- tongbaite (trichromium dicarbide): DFT-PBEsol shear modulus 186 GPa, Young's modulus 475 GPa; vs lab value: shear modulus 182 GPa (polycrystal, ultrasonic interferometry), Young's modulus 373 GPa (orthorhombic, ceramic)
- Y4SiSe3 [I4/mmm, #139]: DFT-r2SCAN shear modulus 51 GPa, Young's modulus 125 GPa
- Ta2Se3 [P2_1/m, #11]: r2SCAN+rVV10 shear modulus 52 GPa, Young's modulus 130 GPa
- AlB2-type titanium diboride: DFT-PBEsol shear modulus 270 GPa, Young's modulus 606 GPa; vs lab value: shear modulus 230 GPa (300 K), Young's modulus 560 GPa (ceramic, >95% dense)
- La2NiIr2 [Immm]: DFT-r2SCAN shear modulus 24 GPa, Young's modulus 67 GPa
- Co2Be [I4/mmm, #139]: DFT-r2SCAN shear modulus 94 GPa, Young's modulus 243 GPa
- PdCu3Au4 [P4/mmm]: DFT-r2SCAN shear modulus 31 GPa, Young's modulus 87 GPa
- Cu3Ru4O12 [Im-3, #204]: DFT-r2SCAN shear modulus 109 GPa, Young's modulus 284 GPa
- sulvanite-type copper tantalum selenide: DFT-r2SCAN shear modulus 24 GPa, Young's modulus 60 GPa
- ScAl7Ta16O48 [Fmmm, #69]: DFT-r2SCAN shear modulus 124 GPa, Young's modulus 321 GPa
- periodobenzene [P2_1/c, #14]: r2SCAN+rVV10 shear modulus 9 GPa, Young's modulus 22 GPa
- ScTaC [P-3m1, #164]: r2SCAN+rVV10 shear modulus 56 GPa, Young's modulus 149 GPa
- Ti4FeNi [F-43m, #216]: DFT-r2SCAN shear modulus 60 GPa, Young's modulus 156 GPa
- Sr2Rh2Zn [Immm, #71]: DFT-r2SCAN shear modulus 26 GPa, Young's modulus 70 GPa
- KBaPSe4 [Pnma, #62]: r2SCAN+rVV10 shear modulus 9 GPa, Young's modulus 23 GPa
- ZnInAsSe [I212121]: DFT-r2SCAN shear modulus 28 GPa, Young's modulus 73 GPa
- In2V2O7 [Fd-3m, #227]: r2SCAN+U+rVV10 shear modulus 70 GPa, Young's modulus 190 GPa
- Ag3Sn4Se8 [C2/m, #12]: DFT-r2SCAN shear modulus 23 GPa, Young's modulus 61 GPa
- YNi3Si2 [C2/m]: DFT-r2SCAN shear modulus 83 GPa, Young's modulus 211 GPa
- Ca2HgZnTe4 [I-42m, #121]: DFT-r2SCAN shear modulus 4 GPa, Young's modulus 13 GPa
- two-layer pseudowollastonite (monocalcium silicate) [C2/c, #15]: DFT-r2SCAN shear modulus 51 GPa, Young's modulus 129 GPa
- CuAsO4 [C2/c, #15]: DFT-PBEsol shear modulus 20 GPa, Young's modulus 49 GPa
- FeGa4 [Im-3m]: DFT-r2SCAN shear modulus 56 GPa, Young's modulus 139 GPa
- Cd12Zn3PdTe16 [I-42m, #121]: r2SCAN+rVV10 shear modulus 13 GPa, Young's modulus 36 GPa
- Mg8Pt4B [Fd-3m]: DFT-r2SCAN shear modulus 38 GPa, Young's modulus 100 GPa
- TlSc4Se3 [P63/mmc]: r2SCAN+rVV10 shear modulus 44 GPa, Young's modulus 112 GPa
- CuMo2O7 [P2/c]: DFT-r2SCAN shear modulus 18 GPa, Young's modulus 45 GPa
- WZnAl2 [P4/nmm]: DFT-PBEsol shear modulus 110 GPa, Young's modulus 268 GPa
- Pd4Sb3Te5 [R3]: r2SCAN+rVV10 shear modulus 33 GPa, Young's modulus 89 GPa
- rubidium calcium tantalate [P4/mmm, #123]: DFT-r2SCAN shear modulus 36 GPa, Young's modulus 96 GPa
- NaCo2Ga3 [Cmcm, #63]: DFT-r2SCAN shear modulus 38 GPa, Young's modulus 97 GPa
- Li2BaGa3 [Cmcm, #63]: DFT-r2SCAN shear modulus 23 GPa, Young's modulus 56 GPa